Crystal; Symmetry; Case; Functional; Remark; Result; expt.
hcp ruthenium; P6₃/mmc, #194; substitutional Fe (Fe_Ru), substituted fraction x = 1/36; r2SCAN; -; "a-axis lattice constant 2.699 angstrom; c lattice constant 4.266 angstrom; mean dopant–neighbour distance over the 12 closest atoms 2.671 angstrom; per-atom volume change ΔV/V0 -0.255 %"; -
GaSc₃; Pm-3m, #221; -; HSE06; -; formation energy -0.3 eV/atom; -
CoPSe (cobalt phosphoselenide); P2₁3, #198; (001) face, slab thickness = 13.8 Å; r2SCAN+rVV10; -; CBM depth below vacuum 4.9 eV; -
Sn₂Ge₆S₄Te₃Se; Cm, #8; -; PET-OMat-S (machine-learned potential); -; "aggregate shear-wave velocity VS 1.855 km/s; ΘD (elastic) 209.1 K"; -
ZnAuMg₆; I4/mmm, #139; -; MACE-MPA-0 (machine-learned potential); -; bulk modulus B0 43 GPa; -
Pt₃Rh; R-3m, #166; (10-10) face, slab thickness = 7.9 Å; SevenNet-l3i5 (machine-learned potential); -; γ_surf 1.3 J/m^2; -
orthorhombic yttrium nickelate; -; -; r2SCAN+rVV10; -; "electronic DOS in a window of about ±0.4 eV centered on the Fermi energy 0.124 states/eV per atom; spin polarisation near the Fermi level 98.55 %; maximum local spin moment 0.966 μB"; YNiO3 (monoclinic perovskite, P21/c): ordered moment = 1.4 μB (for Ni, Ni2+ site of charge-disproportionated structure)
Pd₅PtGeSi₂; Amm2, #38; (010) face, slab thickness = 22.3 Å; HSE06; -; WF 4.6 eV; -
SrCa6Mg2; P4/mmm; -; HSE12; -; electronic DOS in a window of about ±0.4 eV centered on the Fermi energy 0.798 states/eV per atom; -
Ga3AlSb4; Amm2; -; mBJ; -; calculated electronic band gap 0.9 eV; -
NbPt4Pd2; C2/m; -; PET-OMAD-S (machine-learned potential); -; formation energy -0.4 eV/atom; -
BaZrO₃ (barium zirconate); I4/mcm, #140; vanadium substituting for Zr, substituted fraction x = 1/8; DD-r2SCANH; doubtful; calculated maximum gap around the Fermi energy 3.954 eV; undoped BaZrO3 (Pm-3m): band gap = 5.1 eV (powder, UV-vis diffuse reflectance)
AlPd₈Fe₂; C2/m, #12; (100) face, slab thickness = 19.8 Å; r2SCAN; -; total magnetic moment per atom 0.8 μB per atom; -
Zr₅Sc₄; I4/mmm, #139; -; PET-OMAD-S (machine-learned potential); -; formation energy 0.0 eV/atom; -
NiSi₂ (nickel disilicide); Fm-3m, #225; (311) face, slab thickness = 14.6 Å; MACE-MPA-0 (machine-learned potential); -; γ_surf 1.4 J/m^2; -
In₅ZnTe₈; C2, #5; -; LDA; -; electronic DOS in a window of about ±0.4 eV centered on the Fermi energy 0.398 states/eV per atom; -